HSE06 run on PdPtNiGa intermetallic (space group P4/nmm) (remark: without LO-TO splitting) finished: ω_max(Γ) = 228 cm⁻¹
PBEsol run on GaFe intermetallic (space group Pm-3m) finished: net magnetization = 0.32 μB per atom
rVV10 run on GePb2C2Sn (space group I-4m2) (remark: doubtful: it includes the strain energy of another functional's geometry) finished: E_f = 0.97 eV atom⁻¹
r2SCAN+D4 run on MgHg2S3 (magnesium mercury sulfide) (space group Cm), ordered, space group Imm2 finished: ΔE relative to the Cc configuration = -0.004 meV/atom
PBEsol run on rock salt ScN finished: mean atomic volume = 11.1 Å³/atom [measured: volume 11.46 Å³/atom (diffraction)]
LDA run on As2O3 (space group R3m) (remark: doubtful: it relaxed to a cell whose proportions differ from the given one's by over 8%) finished: E_f = -1.18 eV atom⁻¹ [measured: As2O3 (phase not stated): formation enthalpy -655.2 kJ/mol (298 K)]
EAM (force field) run on Ag9Cu intermetallic (space group P4/m), (100) in-plane biaxial strain of -1.5% finished: strain energy Es = 2.689 meV/atom, half-trace of the in-plane stress tensor (compression negative) = -1.789 GPa
optPBE-vdW run on C12H4F4Cl2O2 (space group P-1) finished: E_f = -0.48 eV atom⁻¹
PBEsol+DMFT run on HfFe2Al (space group Fm-3m), -1% uniaxial strain along [110] finished: calculated band gap = 0.00 eV
r2SCAN+rVV10 run on NbMoCo intermetallic (space group Cm), external pressure of 5 GPa finished: density of states within about 0.4 eV of the Fermi energy = 0.948 states/eV per atom
HSE06 run on K2Al2Se3S (space group Pm) finished: calculated minimum vertical band gap = 4.000 eV, median ħω of optical transitions = 7.393 eV
PBEsol run on PbZn4S3Te2 (space group I4/mmm) finished: mean atomic volume = 20.8 Å³/atom